Benchmark for Sr2FeO3Cl (P4/nmm)

Lattice constant c: calculated: r2SCAN+D3(BJ) 14.22 Å; r2SCAN 14.35 Å; PBEsol 14.29 Å | measured: 14.297 Å; 14.298 Å (diffraction)
Lattice constant a: calculated: PBEsol 3.879 Å; r2SCAN 3.938 Å; r2SCAN+D3(BJ) 3.928 Å | measured: 3.92 Å; 3.924 Å (diffraction)
Volume: calculated: PBE 16.26 Å³/atom; PBEsol 15.36 Å³/atom; PET-OMat-S (machine-learned potential) 16.45 Å³/atom; r2SCAN+rVV10 15.54 Å³/atom; r2SCAN+D3(BJ) 15.68 Å³/atom; r2SCAN+U+rVV10 15.61 Å³/atom; r2SCAN 15.78 Å³/atom; rev-vdW-DF2 15.6 Å³/atom; r2SCAN+U 15.86 Å³/atom | measured: 15.72 Å³/atom (diffraction)